Simulation summary

- Cd2Zn3O5 (space group Cm), S substituting for O (site 2 of 5), 1 in 15: PBE energy of substitution 1.52 eV
- monoclinic ordered Mg₀.₆Zn₀.₄O (space group C2/m, no. 12), (100) surface plane, 12.8 Å thick film: LDA average distance from each atom to its closest neighbor 1.996 Å, extent of the slab's atomic coordinates along the surface normal 11.91 Å, shortest interatomic distance 1.850 Å
- ZrTiS3Se (space group P3m1), P substituting for Se, 1 in 4: LDA (remark: doubtful: it includes the strain energy of another functional's geometry) energy of substitution 1.62 eV
- ordered In₀.₅Al₀.₃₇₅Ga₀.₁₂₅Se₀.₅Te₀.₅, freestanding sheet: PBE0@PBE calculated bandgap energy 1.72 eV
- trigonal ordered Sn₀.₁₂₅Si₀.₈₇₅ (space group P3m1, no. 156), tin-site aluminum (AlSn), 1 out of 4: PBEsol energy of substitution -0.17 eV
- trigonal ZrSnTe₄ (zirconium tin telluride) (space group P3m1, no. 156), neutral oxygen interstitial (Oᵢ), 24 atoms per supercell, pure elements as reference: PBE+D3(BJ) E_f -2.67 eV
- beta-CsPbI₃: revPBE+D3(BJ) V/N 48.5 Å³/atom [experiment: CsPbI3 (Pnma): volume 44.39 Å³/atom (293 K, diffraction)]
- triclinic Rb₃Ag₂AuC₆N₆ (space group P-1, no. 2): revPBE V/N 29.4 Å³/atom
- tetragonal NaMnP (sodium manganese phosphide) (space group P4/nmm, no. 129), (100) surface plane, 7.5 Å thick film: PBE work function Φ 3.30 eV
- monoclinic Ir₂PdZnB₂ (iridium palladium zinc boride) (space group Cc, no. 9): PBE theoretical density 12.71 g/cm³, average distance from each atom to its closest neighbor 2.189 Å, cell length a 6.640 Å, b-axis lattice constant 10.07 Å, unit cell dimension c 5.562 Å, lattice parameter β (conventional cell) 125.7 deg
- hexagonal Hf₂N₂S (space group P6₃/mmc, no. 194), sulfur-site arsenic (AsS), 1 out of 6: TPSS (remark: doubtful: it includes the strain energy of another functional's geometry) energy of substitution 2.80 eV
- L12 Ni₃Si, (111) surface plane, 10.1 Å thick film: LDA (remark: doubtful: it includes the strain energy of another functional's geometry) surface energy σ 2.45 J m⁻²
- tetragonal IrO₂ (iridium oxide) (space group P4₂/mnm, no. 136), (100) surface plane, 11.3 Å thick film: r2SCAN+rVV10 mean density of states in a window of roughly ±0.2 eV centred on EF 0.700 states/eV per atom
- triclinic ordered SnPI₀.₂₅Br₀.₇₅ (space group P1, no. 1): rev-vdW-DF2 effective mass of electrons 0.33 mₑ
- rhombohedral PbCdTe₂ (lead cadmium telluride) (space group R-3m, no. 166), (10-10) surface plane, 7.8 Å thick film: r2SCAN EA 4.08 eV
- WMoN2 (space group P3m1), neutral Mo vacancy (site 2 of 2), 32-atom cell, from the pure elements: SevenNet-0 (machine-learned potential) E_f 0.82 eV